Calculated properties

formula & symmetry & method & result & measured \\
\hline
Hf2Ge & I4/mcm & GGA-PBEsol & mass per unit volume 12.66 g/cc; mean nearest-neighbour distance 2.745 Å; lattice parameter a 6.545 Å; unit cell dimension c 5.262 Å; avg. NN distance at the Ge site (10 neighbors) 2.767 Å & a = 6.595 Å (polycrystal, powder X-ray diffraction) \\
D019 MoRh3 & P6_3/mmc & GGA-PBEsol & mass per unit volume 12.18 g/cc; mean nearest-neighbour distance 2.668 Å; lattice parameter a 5.431 Å; unit cell dimension c 4.318 Å; avg. NN distance at the Rh site (12 neighbors) 2.692 Å & a = 5.456, c = 4.35 Å (diffraction) \\
MoGe & P-6m2 & GGA-PBEsol & mass per unit volume 9.016 g/cc; mean nearest-neighbour distance 2.556 Å; lattice parameter a 3.168 Å; unit cell dimension c 3.572 Å; avg. NN distance at the Ge site (6 neighbors) 2.556 Å & - \\
Mg4Se3S & Pm-3m & GGA-PBEsol & mass per unit volume 3.895 g/cc; mean nearest-neighbour distance 2.692 Å; lattice parameter a 5.384 Å; avg. distance from S to its 6 NNs 2.692 Å; avg. distance from Se to its 6 NNs 2.692 Å & - \\